DFT results

According to DFT (PBEsol), tetragonal ZrO2 has a volume per atom of 11.1 Å^3/atom. Measurements on ZrO2 (P42/nmc) find a volume of 11.16 Å³/atom (diffraction).
According to DFT (r2SCAN), Sn2PbSi (space group I-42d) (+2% uniaxial strain along [110]) has a volume per atom of 32.6 Å^3/atom.
According to MS-B86bl, NbHfTaC3 (space group Imm2, orthorhombic) has a volume per atom of 11.5 Å^3/atom.
According to PET-MAD-S 1.6 (machine-learned potential), CuTlSSe (space group I2_12_12_1, orthorhombic) has a volume per atom of 23.8 Å^3/atom.
At the vdW-DF3-opt2 level, CdZn2O3 (space group Imm2, orthorhombic) shows a volume per atom of 13.3 Å^3/atom.
According to OFR2, cubic Laves phase CaRh2 has a volume per atom of 17.3 Å^3/atom.
At the DFT (PBEsol) level, Pb3ZnSTe3 (space group R3m) shows a volume per atom of 28.5 Å^3/atom.
At the DFT (PBEsol) level, Ta7Pt (space group I4/mmm, tetragonal) (-0.5% uniaxial strain parallel to [100]) shows a volume per atom of 17.2 Å^3/atom.
According to DFT (LDA), Ga2SeTe2 (space group Imm2, orthorhombic) (at 4 gigapascals) has a volume per atom of 25.7 Å^3/atom.
At the WC level, Cu3Ni (space group I4/mmm) shows a volume per atom of 11.0 Å^3/atom.
According to DFT (r2SCAN), ZrWSn2S8 (space group C2/m) has a volume per atom of 23.6 Å^3/atom.
According to DFT (r2SCAN), BaAu2Ga2 (space group I4/mmm, tetragonal) has a volume per atom of 23.2 Å^3/atom.
At the DFT (r2SCAN) level, K2BaTa2O7 (space group I4/mmm, tetragonal) shows a volume per atom of 14.7 Å^3/atom.
At the rVV10 level, Pt3TeSe5 (space group R3) shows a volume per atom of 22.6 Å^3/atom.
At the DFT (PBEsol) level, KZnP (space group P6_3/mmc, hexagonal) shows a volume per atom of 23.5 Å^3/atom. In the lab, it shows a volume of 24.48 Å³/atom (diffraction).
According to DFT (PBEsol), Cs2CdCl2Br2 (space group I4/mmm, tetragonal) has a volume per atom of 34.6 Å^3/atom.
According to optB88-vdW, Rh2B (space group Pnnm, orthorhombic) has a volume per atom of 12.3 Å^3/atom.
According to DFT (PBEsol), ZnCdTi4O10 (space group Amm2) has a volume per atom of 13.8 Å^3/atom.
At the hybrid DFT (HSE06) level, Nb3Rh (space group Pm-3n, cubic) (+0.5% uniaxial strain parallel to [110]) shows a volume per atom of 16.8 Å^3/atom. In the lab, unstrained Nb3Rh (Pm-3n) shows a volume of 16.73 Å³/atom (diffraction).
According to DFT (LDA), Ag2HgGeTe4 (space group I-4, tetragonal) (-0.75% biaxial strain parallel to (001)) has a volume per atom of 30.3 Å^3/atom.
At the BEEF-vdW level, TlAsF6 (space group R-3, rhombohedral) (+3% biaxial strain parallel to (11-20)) shows a volume per atom of 18.0 Å^3/atom.
According to DFT (r2SCAN), TaMnRh2 (space group P4/mmm, tetragonal) (remark: doubtful: it relaxed to a cell whose proportions differ from the given one's by over 8%) has a volume per atom of 14.8 Å^3/atom.
At the DFT (r2SCAN) level, Hf2TaNbGe2 (space group P-4m2, tetragonal) shows a volume per atom of 18.2 Å^3/atom.
At the PET-OMat-S (machine-learned potential) level, VB3 (space group C2/m) shows a volume per atom of 7.8 Å^3/atom.
At the DFT (PBEsol) level, YO2 (space group C2/m, monoclinic) shows a volume per atom of 12.6 Å^3/atom. Experiment gives YO2 (P21/c) a volume of 17.16 Å³/atom (diffraction).
At the DFT (r2SCAN) level, Nb3Fe3Ni3InGa2 (space group Imm2, orthorhombic) shows a volume per atom of 13.7 Å^3/atom.
According to optB88-vdW, RbNa2TaSe4 (space group I-42m, tetragonal) has a volume per atom of 31.8 Å^3/atom.
At the PET-OMAD-S (machine-learned potential) level, Li2O (space group Pnma) (+2.4% biaxial strain in the (001) plane) shows a volume per atom of 7.8 Å^3/atom. Experimentally, unstrained Li2O (Fm-3m) has a volume of 8.23 Å³/atom (diffraction).
According to DFT (PBEsol), ordered Sc0.5Ga0.5N (space group R-3m, rhombohedral) (+1.6% uniaxial strain parallel to [11-20]) has a volume per atom of 10.3 Å^3/atom.
At the DFT (PBEsol) level, PbSnSSe (space group R3m, rhombohedral) shows a volume per atom of 25.9 Å^3/atom.
At the DFT (PBEsol) level, La3InS (space group Pm-3m, cubic) shows a volume per atom of 32.1 Å^3/atom.
According to MACE-MPA-0 (machine-learned potential), Ti4Cr4CN3 (space group I4mm, tetragonal) has a volume per atom of 10.5 Å^3/atom.